Calculated properties

DFT (r2SCAN) run on FeIrNi6 in P4/mmm (remark: doubtful) finished: mean atomic volume = 11 Å³/atom
vdW-DF3-opt2 run on C2H6Mg in P21/c finished: mean atomic volume = 8 Å³/atom
rev-vdW-DF2 run on CeOBiS2 in P4/nmm finished: mean atomic volume = 21 Å³/atom
DFT (LDA) run on ordered BaMg0.75Zn0.25 in P4/mmm finished: mean atomic volume = 35 Å³/atom
rSCAN run on K2FeFCl4 in P4/mmm (remark: not the ground state) finished: mean atomic volume = 25 Å³/atom
PET-MAD-S 1.6 (machine-learned potential) run on Hf5Al in P-62m finished: mean atomic volume = 21 Å³/atom
DFT (r2SCAN) run on PdAuAg2Sn6 in P2 finished: mean atomic volume = 23 Å³/atom
MACE-MPA-0 (machine-learned potential) run on CoNi3SiGe in P3m1, at 9 GPa finished: mean atomic volume = 11 Å³/atom
HISS+SOC run on CsRbNiC2 in P-6m2 finished: mean atomic volume = 26 Å³/atom
rev-vdW-DF2 run on Rb2SnClBr5 in I4mm finished: mean atomic volume = 33 Å³/atom
DFT (r2SCAN) run on AgSnGe2Te4 in P2/m, under uniaxial strain of -0.75% in the [010] direction finished: mean atomic volume = 27 Å³/atom
hybrid DFT (HSE06) run on SrCd2F6 in C2/m finished: mean atomic volume = 18 Å³/atom
r2SCAN+D3(BJ) run on C8H24Cl2CuN4O8 in P-1 finished: mean atomic volume = 8 Å³/atom; vs experiment: volume 9.29 Å³/atom (297 K, diffraction)
r2SCAN+rVV10 run on Ga7P2As3Sb2 in Cm, at 2 GPa finished: mean atomic volume = 23 Å³/atom
DFT (r2SCAN) run on HfPo in P63/mmc finished: mean atomic volume = 25 Å³/atom; vs experiment: volume 23.95 Å³/atom (diffraction)
hybrid DFT (HSE06) run on CrPt2 in Immm (remark: not the ground state; doubtful) finished: mean atomic volume = 14 Å³/atom